Computed values

Co$_{3}$MnSe$_{4}$ (I$\bar{4}$2m) by r2SCAN+rVV10 -> calculated smallest valence-to-conduction band separation at the same k-point 0.99 eV
AlGe$_{2}$N$_{3}$ (Pca2$_{1}$) by r2SCAN+rVV10 -> calculated smallest valence-to-conduction band separation at the same k-point 2.18 eV
ordered LiCuMg$_{0.5}$Zn$_{0.5}$CrO$_{4}$ (P2/m) by r2SCAN+U -> calculated smallest valence-to-conduction band separation at the same k-point 2.04 eV
ordered Cd$_{0.2}$Zn$_{0.8}$O (Pmn2$_{1}$) by r2SCAN -> calculated smallest valence-to-conduction band separation at the same k-point 0.29 eV
LiV$_{2}$O$_{2}$F$_{2}$ (I4$_{1}$md) by r2SCAN+U -> calculated smallest valence-to-conduction band separation at the same k-point 1.34 eV
BaFeSbSe4 (P21/c) by r2SCAN -> calculated smallest valence-to-conduction band separation at the same k-point 1.19 eV
Cr$_{2}$S$_{3}$ (R$\bar{3}$c) by HSE06 -> calculated smallest valence-to-conduction band separation at the same k-point 1.59 eV [experiment: Cr2S3 (R-3): band gap 0.98 eV (powder, UV-Vis absorption)]
Na2CoN (P-3m1) by r2SCAN -> calculated smallest valence-to-conduction band separation at the same k-point 0.85 eV
Fe$_{2}$SBr$_{2}$ (C2/m) by r2SCAN -> calculated smallest valence-to-conduction band separation at the same k-point 1.17 eV
ordered Ga$_{0.5}$Al$_{1.5}$O$_{3}$ (P321) by r2SCAN+U -> calculated smallest valence-to-conduction band separation at the same k-point 4.62 eV [experiment: Ga0.5Al1.5O3 (alloy, R-3c): band gap 7.88 eV (film, XPS energy-loss onset)]
Y$_{4}$InN$_{5}$ (R$\bar{3}$m) by HSE06 -> calculated smallest valence-to-conduction band separation at the same k-point 2.16 eV
Rb4NaGeO3(NH)(NH2) (P-1) by HSE06 -> calculated smallest valence-to-conduction band separation at the same k-point 3.33 eV
VSiO$_{3}$ (R$\bar{3}$) by HSE06 -> calculated smallest valence-to-conduction band separation at the same k-point 4.76 eV, ρ 4.66 g/cc, energy above the convex hull of competing phases 109 meV/atom
BaZrWN$_{4}$ (P2$_{1}$2$_{1}$2$_{1}$) by r2SCAN -> calculated smallest valence-to-conduction band separation at the same k-point 2.22 eV
SrCuTiS3 (Cmcm) by r2SCAN -> calculated smallest valence-to-conduction band separation at the same k-point 0.56 eV, calculated E$_{g}$ (with SOC) 0.41 eV
CsBC$_{2}$O$_{6}$ (I$\bar{4}$2d) by HSE06 -> calculated smallest valence-to-conduction band separation at the same k-point 7.26 eV
Cu$_{3}$Cd$_{2}$O$_{5}$ (Cmmm) by r2SCAN+U -> calculated smallest valence-to-conduction band separation at the same k-point 1.58 eV
HgMoSe$_{2}$ (P$\bar{6}$m2) by HSE06 -> calculated smallest valence-to-conduction band separation at the same k-point 0.41 eV
V$_{3}$O$_{5}$ (Cc) by r2SCAN+U -> calculated smallest valence-to-conduction band separation at the same k-point 0.89 eV [experiment: V3O5 (monoclinic, low-temperature, P2/c): optical gap 0.62 eV (below the 430 K transition, optical data)]
In$_{2}$SnO$_{4}$ (Pbca) by r2SCAN+rVV10 -> calculated smallest valence-to-conduction band separation at the same k-point 1.54 eV
NaClF2 (R-3m) by HSE06 -> calculated smallest valence-to-conduction band separation at the same k-point 4.29 eV
AgInS$_{2}$ (R$\bar{3}$m) by r2SCANh -> calculated smallest valence-to-conduction band separation at the same k-point 1.01 eV, ρ 5.98 g/cc [experiment: AgInS2 (chalcopyrite, I-42d): band gap 1.87 eV (300 K), density 5 g/cm³ (X-ray)]
ordered NiSe$_{0.5}$S$_{0.5}$ (Pmma) by r2SCAN+rVV10 -> calculated smallest valence-to-conduction band separation at the same k-point 0.19 eV
Cu$_{4}$WO$_{5}$ (C2/m) by r2SCAN -> calculated smallest valence-to-conduction band separation at the same k-point 0.39 eV
Sr$_{3}$MnSbF$_{5}$ (P6$_{3}$mc) by r2SCAN+U -> calculated smallest valence-to-conduction band separation at the same k-point 1.25 eV
Ba$_{2}$Mn$_{2}$O$_{5}$ (C2) by HSE06 -> calculated smallest valence-to-conduction band separation at the same k-point 2.87 eV, calculated E$_{g}$ (with SOC) 2.86 eV
Na$_{3}$Cd$_{4}$VS$_{8}$ (P$\bar{4}$) by r2SCAN -> calculated smallest valence-to-conduction band separation at the same k-point 1.17 eV, calculated E$_{g}$ (with SOC) 1.16 eV
Zn3CoTaN4 (P21/c) by r2SCAN -> calculated smallest valence-to-conduction band separation at the same k-point 1.38 eV
Cs4(CN)Br3 (Aem2) by HSE06 -> calculated smallest valence-to-conduction band separation at the same k-point 5.78 eV
ordered Hg$_{0.5}$Cd$_{0.5}$SiP$_{2}$ (I$\bar{4}$) by HSE06 -> calculated smallest valence-to-conduction band separation at the same k-point 1.99 eV
LaTa2NbN6 (P21/c) by HSE06 -> calculated smallest valence-to-conduction band separation at the same k-point 2.31 eV, ρ 8.70 g/cc
Cu$_{3}$(PO$_{4}$)$_{2}$ (P$\bar{1}$) by HSE06 -> calculated smallest valence-to-conduction band separation at the same k-point 3.81 eV